First-principles data

HISS gives tetragonal MnAl2Te4 (space group No. 121) (+3.38% shear, axes [001] and [110]) a maximum site-projected spin moment of 4.669 μB, a strain-induced change in total energy of 2.121 meV per atom and a shearing stress of 0.630 GPa. HSE gives hexagonal Nb4TaC2N3 (space group No. 187) a calculated band gap Eg of 0.00 eV. PBEsol+DMFT predicts that MgRh2In (space group Fm-3m) has a max. long-lived d moment (PM state) of 0.056 μB, a largest instantaneous d-electron local moment of 1.087 μB and a quasiparticle mass enhancement 1/Z of 1.137. r²SCAN predicts that W2InGaO8 (space group Imm2) (at 4.5 GPa) (remark: without LO-TO splitting) has a highest phonon wavenumber at q = 0 (without LO–TO splitting) of 794 cm⁻¹. MACE-MPA-0 (machine-learned potential) predicts that rhombohedral Pt6Te3Se (space group No. 146) has a Voigt–Reuss–Hill shear modulus of 22.41 GPa, a Young's modulus E in the Hill approximation of 62.28 GPa, an elastic stiffness constant C11 of 127.9 GPa, an elastic stiffness constant C12 of 75.77 GPa, an elastic stiffness constant C13 of 63.23 GPa and an elastic stiffness constant C33 of 197.0 GPa. MS1 gives orthorhombic SrMg2Ti2O7 (space group No. 44) an average volume per atom of 11.1 Å³ per atom. Measurements on Si0.5Ge0.5 (alloy, amorphous) find an optical gap of 1.45 eV (film, hydrogenated a-Si,Ge:H, about 50 at.% Ge, glow discharge, Tauc plot). HSE predicts that wurtzite SiGe (space group P63mc) (+2.4% shear strain between [11-20] and [0001]) has a calculated band gap Eg of 0.92 eV. r²SCAN predicts that cubic Ca6ZrSe8 (space group No. 225) (under 4 GPa pressure) has an a of 11.49 Å, a density of 4.219 g/cm3, a mean nearest-neighbour (NN) spacing of 2.800 Å, a shortest Zr nearest-neighbour distance of 2.716 Å, a distance from zirconium to the furthest atom in its first coordination sphere of 2.716 Å and a volume strain εV of -7.181 %. OFR2 gives cubic Sr2TiGeO6 (space group No. 225) a formation energy from the elements of -2.85 eV/atom. optB86b-vdW gives orthorhombic MoNi5 (space group No. 65) (remark: doubtful: it includes the strain energy of another functional's geometry) a formation energy from the elements of -0.06 eV/atom. HSE predicts that tetragonal YLuVAsO8 (space group No. 119) has a calculated band gap Eg of 5.05 eV. GGA-PBEsol predicts that MgLu3O (space group Pm-3m) has a density of 9.339 g/cm3, a mean nearest-neighbour (NN) spacing of 2.517 Å, an a of 4.649 Å and a mean Lu-site bond distance (CN = 2) of 2.325 Å. As measured, AgBr (Fm-3m) has an electronic permittivity of 4.6 and a refractive index of 2.253 (bromargyrite (halite type), at 589 nm). GGA-PBEsol gives B1 silver bromide a ⟨ε∞⟩ of 6.522, a n∞ (orientational average) of 2.554 and a ne − no of 0.000. WC gives triclinic KRbGa2F6 (space group No. 1) (remark: doubtful: it includes the strain energy of another functional's geometry) an energy of mixing ΔE_mix (reference states: RbGaF3 and KGaF3, both in space group P-1) of 1.770 meV per atom. Experiment gives CuAlSe2 (I-42d) a = 5.6, c = 10.9 Å (experimental value quoted from Hahn et al.) and a density of 4.7 g/cm³ (chalcopyrite). r2SCAN+D3(BJ) predicts that chalcopyrite copper aluminum diselenide has an a of 5.563 Å, a cell length c of 10.99 Å, a density of 4.852 g/cm3, a mean nearest-neighbour (NN) spacing of 2.396 Å and a minimum distance from Cu to any other atom of 2.405 Å. SG4 predicts that rhombohedral Na2Li2BaP2 (space group No. 166) has a conduction-band effective mass of 0.37 mₑ. When unstrained Cu (Fm-3m) is measured, the volume is 11.50 Å³/atom (diffraction). EAM (force field) gives fcc copper ((110) in-plane biaxial strain of +1.5%) an average volume per atom of 12.0 Å³ per atom. DFT-LDA gives rhombohedral CdYAsSe (space group No. 160) a minimum optical phonon frequency ω_min at the Γ point (imaginary modes negative) of 23.08 cm⁻¹. r2SCAN+rVV10 gives trigonal ZrNbS3Te (space group No. 156) a density of 4.859 g/cm3, a mean nearest-neighbour (NN) spacing of 2.578 Å, an a of 3.585 Å, a cell length c of 12.52 Å and a mean Nb-site bond distance (CN = 6) of 2.521 Å. r²SCAN predicts that rhombohedral Ca2SSe (space group No. 166) (+0.75% uniaxial deformation along [0001]) has a strain-induced change in total energy of 0.318 meV per atom and a uniaxial stress (+ tensile, − compressive) of 0.616 GPa. HSE03 gives BaCuZnSn (space group R3m) a minimum optical phonon frequency ω_min at the Γ point (imaginary modes negative) of 57.48 cm⁻¹. r²SCAN gives triclinic Zn2Cd2SeS3 (space group No. 1) a density of 4.928 g/cm3, a mean nearest-neighbour (NN) spacing of 2.407 Å, an a of 3.861 Å, a lattice parameter b of 6.361 Å, a cell length c of 7.350 Å and a mean Zn-site bond distance (CN = 4) of 2.403 Å. HSE gives cubic Sr3GeO5 (space group No. 215) (under 20 GPa pressure) an average volume per atom of 14.2 Å³ per atom. rVV10 gives orthorhombic GeNb3C3Sn (space group No. 25) ((001) in-plane biaxial strain of +0.5%) a minimum optical phonon frequency ω_min at the Γ point (imaginary modes negative) of 36.25 cm⁻¹. r²SCAN predicts that hexagonal Mg3Rh2PdIn3 (space group No. 189) has an average volume per atom of 17.7 Å³ per atom. SevenNet-l3i5 (machine-learned potential) predicts that tetragonal GaSc4N5 (space group No. 87) has a compression modulus of 205 GPa. PET-OMAD-S (machine-learned potential) predicts that trigonal Mg2Pb2SSe3 (space group No. 156) (remark: without LO-TO splitting) has a highest phonon wavenumber at q = 0 (without LO–TO splitting) of 326 cm⁻¹. HSE predicts that monoclinic InGa3Sb3As (space group No. 6) has a conduction-band effective mass of 0.04 mₑ. HSE predicts that orthorhombic Ta3Fe3Ni3Al2Ga (space group No. 44) (remark: doubtful: it includes the strain energy of another functional's geometry) has a formation energy from the elements of -0.30 eV/atom. r²SCAN gives tetragonal Cu2PtIn (space group No. 139) (using the Rh2PtIn cell parameters) a mean nearest-neighbour (NN) spacing of 2.774 Å and a mean Cu-site bond distance (CN = 12) of 2.799 Å. r2SCAN+rVV10 gives trigonal Hf2VSSe5 (space group No. 156) a density of states within about 0.2 eV of the Fermi energy of 0.253 states/eV per atom, a near-EF spin polarization of 73.99 % and a maximum site-projected spin moment of 1.446 μB. GGA-PBEsol gives orthorhombic In3GaP3As (space group No. 38) (+3% (001) biaxial strain, out-of-plane dimension fixed) a minimum optical phonon frequency ω_min at the Γ point (imaginary modes negative) of 53.93 cm⁻¹.